Calculated properties

Formula & Space group & experimental value & Method & Energy above hull [meV/atom] & Cohesive energy [eV/atom] & Density [g/cm³] & Formation energy with spin-orbit coupling [eV/atom] \\
\hline
Ag8GeTe6 & P1 & Ag8GeTe6 (F-43m): formation enthalpy -217.5 kJ/mol (EMF with solid Ag+ electrolyte); Ag8GeTe6 (γ, cubic, F-43m): density 7.22 g/cm³ (experimental, not X-ray) & r²SCAN+rVV10 & 14 & 3.02 & 7.28 & -0.055 \\